With DFT (PBEsol), we obtain for Sr5SSe4 (space group I4/mmm, no. 139) (external pressure of 1 GPa) a volume of 28.5 Å³ per atom.
Calculations on GeSiCSn (space group Cc, no. 9) (external pressure of 2.5 GPa) with r2SCAN meta-GGA yield a volume of 17.5 Å³ per atom.
Calculations on RbCu3S2 (space group C2/m, no. 12) with DFT (PBEsol) yield a volume of 17.9 Å³ per atom.
With PET-OMAD-S (machine-learned potential), we obtain for titanium orthosilicate (TiSiO4) (space group Cmmm, no. 65) a volume of 9.1 Å³ per atom.
Calculations on Ta2Nb2Pt (space group Cm, no. 8) (+2.4% [010] uniaxial strain) with r2SCAN meta-GGA yield a volume of 17.5 Å³ per atom.
With PET-OMAD-S (machine-learned potential), we obtain for GeSi2 (space group I-4m2) a volume of 20.8 Å³ per atom.
Calculations on LuTiNO2 (space group I212121, no. 24) with MACE-MPA-0+D3(BJ) (machine-learned potential) yield a volume of 11.3 Å³ per atom.
Calculations on GaAl3N2P2 (space group P3m1, no. 156) with DFT (PBEsol) yield a volume of 15.3 Å³ per atom.
With PBE0+SOC, we obtain for RbBaF3 (space group R3c, no. 161) a volume of 23.9 Å³ per atom.
With r2SCAN meta-GGA, we obtain for potassium metagallate (KGaO2) (space group P63/mmc, no. 194) a volume of 12.0 Å³ per atom. Experiment gives KGaO2 (Pbca) a volume of 15.07 Å³/atom (diffraction).
Calculations on NbRh (space group P4/mmm, no. 123) with DFT-LDA yield a volume of 15.1 Å³ per atom. Measurements on NbRh (P4/mmm) find a volume of 15.38 Å³/atom (diffraction).
Calculations on Ge2Si (space group P-3m1, no. 164) with DFT (PBEsol) yield a volume of 21.8 Å³ per atom.